With DFT-LDA, we obtain for BiCoS3 (P4mm) a density of states within about 0.2 eV of the Fermi energy of 0.720 states/eV per atom.

Calculations on Sr$_{2}$ZrPbO$_{6}$ (P4/m, tetragonal) (using the Sr$_{2}$ZrSnO$_{6}$ cell parameters) with DFT (PBEsol) (remark: doubtful) yield a hole conductivity effective mass (directional harmonic mean) of 1.281 m_e.

Calculations on BaSrHfTiO6 (Cm) (-2% uniaxial strain along [001]) with DFT (PBE) yield a stress along the uniaxial loading direction (positive for tension) of -5.016 GPa.

With hybrid DFT (HSE06), we obtain for Ge2STe (Cm) (+2.4% uniaxial strain along [100]) a computed smallest valence-to-conduction band gap at the same k-point of 1.062 eV.

Calculations on GaSbP$_{2}$ (P$\bar{4}$m2, tetragonal) (using the GaAlP$_{2}$ cell parameters) with DFT (PBEsol) yield a density of states within about 0.2 eV of the Fermi energy of 0.588 states/eV per atom and a ⟨v$_{F}$⟩ of 6.054 10⁵ m/s.

Calculations on In$_{2}$AsSb (P3m1, trigonal) (biaxially strained by +3% in the (0001) plane) with SevenNet-l3i5 (machine-learned potential) yield a volume of 34.1 Å^3/atom.

Calculations on Al$_{4}$C$_{2}$Ge (R3m, rhombohedral) with DFT-LDA yield a volume of 14.1 Å^3/atom.

Calculations on TiVO$_{4}$ (P$\bar{4}$2$_{1}$m, tetragonal) with revPBE yield a net magnetization of 0.17 μ_B/atom.

Calculations on strontiofluorite (SrF$_{2}$) (+2% (110) biaxial strain, out-of-plane dimension fixed) with GW (G₀W₀@PBE) yield a computed smallest valence-to-conduction band gap at the same k-point of 10.08 eV.

With MACE-MPA-0 (machine-learned potential), we obtain for Zr$_{2}$V$_{3}$C$_{2}$N$_{3}$ (I4mm, tetragonal) (remark: without LO-TO splitting) a highest Γ-point phonon frequency of 675 cm-1.

With rev-vdW-DF2, we obtain for NiSnI6 (R3) a net magnetization of 0.25 μ_B/atom.

Calculations on HfO2 (P42/nmc) (+3% uniaxial strain along [001], other dimensions held) with DFT (PBEsol) (remark: without LO-TO splitting) yield a highest Γ-point phonon frequency of 672 cm-1. As measured, unstrained HfO2 (monoclinic, P21/c) has a highest zone-centre phonon of 774 cm⁻¹ (highest Raman-active mode, Raman spectroscopy).

Calculations on a free-standing 2D crystal of VS$_{2}$ with DFT (PBE) yield a VBM depth below vacuum of 5.95 eV.

Calculations on PbSnSSe (R3m, rhombohedral) with PBE+SOC yield a volume of 27.3 Å^3/atom.

Calculations on LiTi$_{2}$S$_{4}$ (Fd$\bar{3}$m, cubic) with DFT (PBE) (remark: doubtful) yield a density of states within about 0.4 eV of the Fermi energy of 0.509 states/eV per atom.

With MACE-MPA-0 (machine-learned potential), we obtain for Ge$_{2}$Sb$_{2}$Te$_{5}$ (Cm, monoclinic) (+2% strain applied along the [001] axis) an E$_{strain}$ of 1.543 meV/atom and a stress along the uniaxial loading direction (positive for tension) of 0.737 GPa.

Calculations on MnCoAlSn (F-43m) with PET-OMat-S (machine-learned potential) (remark: without LO-TO splitting) yield a highest Γ-point phonon frequency of 269 cm-1.

With DFT (PBEsol), we obtain for cubic perovskite CaHfO$_{3}$ (Pm$\bar{3}$m, cubic) (at 9 GPa) (remark: doubtful) a hole conductivity effective mass (directional harmonic mean) of 1.196 m_e.

With SevenNet-0 (machine-learned potential), we obtain for GaAlN$_{2}$ (P3m1, trigonal) (biaxially strained by +1% in the (11$\bar{2}$0) plane) (remark: without LO-TO splitting) a highest Γ-point phonon frequency of 651 cm-1.

With DFT (PBE), we obtain for TmNi2Ga2Al (P6/mmm) a volume of 15.6 Å^3/atom.

Calculations on AlB$_{3}$N$_{4}$ (Pmm2, orthorhombic) with hybrid DFT (HSE06) yield a computed smallest valence-to-conduction band gap at the same k-point of 4.271 eV.

With DFT (PBE), we obtain for Cs2CaZnBr6 (Fm-3m) a ΔH$_{f}$ of -1.67 eV/atom.

Calculations on Ga2AsSb (Pmm2) with DFT (PBEsol) (remark: doubtful) yield a density of states within about 0.2 eV of the Fermi energy of 0.356 states/eV per atom and a ⟨v$_{F}$⟩ of 10.43 10⁵ m/s.

With DFT (PBEsol), we obtain for ScIn$_{2}$BN$_{4}$ (C2/m, monoclinic) a volume of 10.8 Å^3/atom.

With DFT (PBEsol), we obtain for BaCaZr$_{2}$O$_{6}$ (Pmm2, orthorhombic) a ΔH$_{f}$ of -3.33 eV/atom.

With Stillinger-Weber (force field), we obtain for Hg2SeTe (P-4m2) (+5.4% shear strain between [110] and [001]) an E$_{strain}$ of 5.548 meV/atom and a shearing stress of 1.065 GPa.

Calculations on SnSeTe (P6$_{3}$mc, hexagonal) with r2SCAN+rVV10 yield a density of states within about 0.2 eV of the Fermi energy of 0.513 states/eV per atom.

Calculations on PdNi$_{3}$Si$_{4}$ (Pm, monoclinic) with DFT (PBE) yield a ΔH$_{f}$ of -0.49 eV/atom.

With GFN1-xTB (tight binding), we obtain for W$_{3}$MoS$_{8}$ (P$\bar{6}$m2, hexagonal) (+1% strain applied along the [1$\bar{1}$00] axis) (remark: without LO-TO splitting) a highest Γ-point phonon frequency of 447 cm-1.

With DFT (PBE), we obtain for PbSrHf$_{2}$O$_{6}$ (Pmm2, orthorhombic) a computed smallest valence-to-conduction band gap at the same k-point of 3.366 eV.

With PET-MAD-S 1.6+D3(BJ) (machine-learned potential), we obtain for β-Si$_{3}$N$_{4}$ (P63 before optimization) a volume of 10.3 Å^3/atom. When it is measured, the volume is 10.39 Å³/atom (200 K, diffraction).

Calculations on CuSbS2 (R3m) with DFT (PBEsol) yield a volume of 21.3 Å^3/atom. In the lab, CuSbS2 (Pnma) shows a volume of 20.69 Å³/atom (diffraction).